r²SCAN run on Zr2BN (space group P4/mmm), (110) surface finished: work function Φ = 3.68 eV
r²SCAN+rVV10 run on tetragonal ZrAsTe (001) (space group P4/nmm) finished: work function Φ = 4.56 eV
r²SCAN+rVV10 run on tetragonal Ta₄N₅ (001) (space group I4/m) finished: work function Φ = 2.98 eV
r²SCAN run on Ba2Pd17 (space group R-3m), (10-11) surface finished: work function Φ = 3.83 eV
r²SCAN run on Zr3GaN (space group Cmcm), (130) surface finished: work function Φ = 3.77 eV
r²SCAN run on ScPd5Sb (space group P4/mmm), (113) surface finished: work function Φ = 4.57 eV
r²SCAN run on 1T-PdSe₂ (0001) (space group P3̄m1) finished: work function Φ = 5.30 eV; vs experiment: PdSe2 (puckered pentagonal layered, Pbca): work function = 4.88 eV (film, 20 layers, Kelvin probe force microscopy)
GGA-PBEsol run on orthorhombic Co₅Al₆ (001) (space group Immm), non-spin-polarized finished: work function Φ = 4.78 eV
r²SCAN+rVV10 run on La2SbTe3 (space group P-4m2), (111) surface finished: work function Φ = 4.16 eV
r²SCAN run on tetragonal ScNb₂Al₄ (321) (space group I4/mmm) finished: work function Φ = 4.06 eV
r²SCAN run on rhombohedral Sc₂CdO (112̄0) (space group R3̄m) finished: work function Φ = 3.20 eV
r²SCAN run on cubic MnAl₁₂ (100) (space group Im3̄) finished: work function Φ = 4.02 eV
r²SCAN run on orthorhombic TaWMo (010) (space group Fmm2) finished: work function Φ = 4.72 eV
r²SCAN run on Sc5HfN6 (space group C2/m), (131) surface finished: work function Φ = 2.37 eV
GGA-PBEsol run on Ca3Au3In (space group Pnma), (201) surface finished: work function Φ = 3.20 eV
r²SCAN run on orthorhombic Y₅Co₂Te₂ (001) (space group Cmcm) finished: work function Φ = 3.71 eV
r²SCAN+rVV10 run on La4Zn2O (space group I4/mmm), (001) surface finished: work function Φ = 2.22 eV
r²SCAN run on orthorhombic MgTi₂O₄ (130) (space group Cmcm) finished: work function Φ = 1.97 eV
r²SCAN+rVV10 run on tetragonal Sc₂OsAl (103) (space group P4/mmm) finished: work function Φ = 3.61 eV
r²SCAN run on epsilon-Cu₃Sn (130) (space group Cmcm) finished: work function Φ = 4.52 eV
r²SCAN run on ZrTi2S (space group Cmcm), (130) surface finished: work function Φ = 3.79 eV
r²SCAN+rVV10 run on tetragonal CuHgTe₂ (100) (space group I4̄2d) finished: work function Φ = 4.98 eV
r²SCAN run on rhombohedral Ge₃Te₄ (0001) (space group R3̄m) finished: work function Φ = 4.90 eV
r²SCAN run on hexagonal BaSi₂ (213̄1) (space group P6/mmm) finished: work function Φ = 3.02 eV
r²SCAN run on Pt3Si (space group Pnma), (110) surface finished: work function Φ = 5.37 eV
r²SCAN run on rhombohedral Nb₄Au (011̄5) (space group R3̄m) finished: work function Φ = 4.33 eV
LDA run on trigonal Ir₃Si₂ (0001) (space group P3̄m1) finished: work function Φ = 5.46 eV
r²SCAN+rVV10 run on orthorhombic TiV₂Mo (110) (space group Immm) finished: work function Φ = 4.31 eV
r²SCAN+rVV10 run on orthorhombic MgNi₂Bi₄ (001) (space group Cmcm), non-spin-polarized finished: work function Φ = 3.99 eV
r²SCAN+rVV10 run on monoclinic La₃BiO₂ (001) (space group C2/m) finished: work function Φ = 3.00 eV
LDA run on La2Rh2Cd (space group P4/mbm), (001) surface finished: work function Φ = 2.47 eV
r²SCAN run on trigonal RuIr₂Si₂ (101̄1) (space group P3̄m1) finished: work function Φ = 5.04 eV